Computed values

We ran r2SCAN on tetragonal NiCu6Zn in P4/mmm and found that its N(E) within ~0.4 eV of EF is 0.342 states/eV per atom.
We ran r2SCAN on Hf2TaS5Te in P3m1 and found that its N(E) within ~0.4 eV of EF is 0.323 states/eV per atom.
When monoclinic La5Ga2 in C2/c is calculated with r2SCAN, the N(E) within ~0.4 eV of EF is 1.055 states/eV per atom.
When trigonal BaRuV2O8 in P-3m1 is calculated with rMS-RPBEl, the N(E) within ~0.4 eV of EF is 0.222 states/eV per atom, the spin polarisation in the vicinity of the Fermi level is -86.90 % and the maximum local spin moment is 1.373 Bohr magnetons.
We ran r2SCAN on substitutional Zn on the Mn site (next to 6 Fe and 6 Mn) in trigonal Mn2Fe5Co in P3m1 (25% Zn substitution) and found that its N(E) within ~0.4 eV of EF is 0.867 states/eV per atom, its spin polarisation in the vicinity of the Fermi level is -65.13 %, its net magnetic moment of the simulation cell (spin only) is 42.3 Bohr magnetons and its maximum local spin moment is 3.627 Bohr magnetons.
When a neutral Zr vacancy (site 2 of 2) in trigonal Zr2TiMo3N6 in P312 (36 atoms per supercell) is calculated with PBEsol, the N(E) within ~0.4 eV of EF is 0.383 states/eV per atom.
We ran r2SCAN on a neutral B interstitial defect in cubic Zr3InC in Pm-3m (40 atoms per supercell) and found that its N(E) within ~0.4 eV of EF is 0.480 states/eV per atom.
We ran LDA on a neutral Cl vacancy (site 3 of 3) in orthorhombic Ru2Cl5I in Amm2 (32 atoms per supercell) and found that its N(E) within ~0.4 eV of EF is 0.778 states/eV per atom.
When orthorhombic Co3Rh2NiAl6 in Immm is calculated with HISS, the N(E) within ~0.4 eV of EF is 0.293 states/eV per atom.
When a neutral Si vacancy (next to 5 Ni, 2 Ru and 6 Si) in rhombohedral RuNi3Si4 in R3 (32 atoms per supercell) is calculated with r2SCAN, the N(E) within ~0.4 eV of EF is 0.285 states/eV per atom.
When a neutral Au vacancy (10-fold site) in Mn2Au3 in Fmmm (30-atom cell) is calculated with HSE06, the N(E) within ~0.4 eV of EF is 0.292 states/eV per atom, the net magnetic moment of the simulation cell (spin only) is 0.000 Bohr magnetons and the maximum local spin moment is 4.470 Bohr magnetons.
We ran r2SCAN on a neutral H interstitial defect in rhombohedral Pd3Se8 in R-3 (44 atoms per supercell) and found that its N(E) within ~0.4 eV of EF is 0.539 states/eV per atom.
We ran vdW-DF2 on a neutral Ge vacancy (site 4 of 5) in monoclinic Sn2Ge5C in Pm (32 atoms per supercell) and found that its N(E) within ~0.4 eV of EF is 0.247 states/eV per atom.
When tetragonal V5W4 in I4/mmm is calculated with PBEsol, the N(E) within ~0.4 eV of EF is 0.982 states/eV per atom.
Experimentally, CoFe0.5Al0.5 (Pm-3m) has an ordered moment of 2.68 μB (film, 10 nm, for Fe, 300 K, XMCD sum rules). We ran rev-vdW-DF2 on full-Heusler Co2FeAl and found that its N(E) within ~0.4 eV of EF is 0.504 states/eV per atom, its spin polarisation in the vicinity of the Fermi level is -16.53 % and its maximum local spin moment is 2.678 Bohr magnetons.
When a neutral Si vacancy (8-fold site) in Nb5Si4 in P63/mcm (36-atom cell) is calculated with r2SCAN, the N(E) within ~0.4 eV of EF is 0.468 states/eV per atom.
We ran HISS on substitutional Sn on the Al site in orthorhombic Ni5Al in Cmmm (site fraction 1/6) and found that its N(E) within ~0.4 eV of EF is 0.228 states/eV per atom, its spin polarisation in the vicinity of the Fermi level is -7.39 %, its net magnetic moment of the simulation cell (spin only) is 17.88 Bohr magnetons and its maximum local spin moment is 0.819 Bohr magnetons.
We ran r2SCAN on neutral antisite In on the Ir sublattice in orthorhombic IrCuIn4 in Fmmm (24 atoms per supercell) and found that its N(E) within ~0.4 eV of EF is 0.429 states/eV per atom.
We ran HSE12 on a neutral H interstitial in Sr2Mg5Si3 in P4mm (30-atom cell) and found that its N(E) within ~0.4 eV of EF is 0.159 states/eV per atom.
We ran optB88-vdW on Hf substituting for Zr in ScZrBi in I4/mmm (1 in 10) and found that its N(E) within ~0.4 eV of EF is 0.970 states/eV per atom.
We ran HSE06 on substitutional Au on the Ni site in orthorhombic Zr3CoNiSi3 in Amm2 (site fraction 1/6) and found that its N(E) within ~0.4 eV of EF is 0.423 states/eV per atom.
When a neutral In-on-Bi antisite in Au4InBiSb2 in I4/mmm (32-atom cell) is calculated with HSEsol, the N(E) within ~0.4 eV of EF is 0.406 states/eV per atom.
When trigonal Co4Ni2Cu in P3m1 is calculated with PBEsol, the N(E) within ~0.4 eV of EF is 1.002 states/eV per atom, the spin polarisation in the vicinity of the Fermi level is -55.73 % and the maximum local spin moment is 1.702 Bohr magnetons.
We ran PBEsol on substitutional Hf on the Zr site in monoclinic Zr4Nb2C3N3 in C2/m (site fraction 1/12) and found that its N(E) within ~0.4 eV of EF is 0.265 states/eV per atom.